Calculated properties

Q: What does PET-OMat-S (machine-learned potential) give for orthorhombic Bi2Se3 (uniaxial strain ε = -0.75% along [010])?
A: The cell volume per atom is 30 A^3/atom.
Experimentally, unstrained Bi2Se3 (Pnma) has a volume of 28.11 Å³/atom (diffraction).

Task: estimate the r2SCAN+D3(BJ) result for Hf3TiO8 (Pm-3m).
Answer: cell volume per atom 10 A^3/atom

Task: estimate the r²SCAN result for Lu6O3N2 (C2/m) ((100) in-plane biaxial strain of +0.75%).
Answer: cell volume per atom 14 A^3/atom

Task: estimate the MACE-MPA-0 (machine-learned potential) result for Au4InSb3 (Cmmm) (-1.5% biaxial strain in the (010) plane).
Answer: cell volume per atom 23 A^3/atom

Q: What does r²SCAN give for ordered K2Na0.5Li0.5BP2 (Cm) (at p = 2 GPa)?
A: The cell volume per atom is 24 A^3/atom.

Task: estimate the SOGGA result for tetragonal LaVO4 (I41/amd) (uniaxial strain ε = -1% along [100]).
Answer: cell volume per atom 15 A^3/atom
In the lab, unstrained LaVO4 (P21/c) shows a volume of 13.90 Å³/atom (293 K, diffraction).

Q: What does N12 give for L12 NbCo3 (Pm-3m) (+0.8% uniaxial strain along [001])?
A: The cell volume per atom is 12 A^3/atom.

Task: estimate the r²SCAN result for NaMnO2 (P-1).
Answer: cell volume per atom 11 A^3/atom
When NaMnO2 (C2/m) is measured, the volume is 10.70 Å³/atom (diffraction).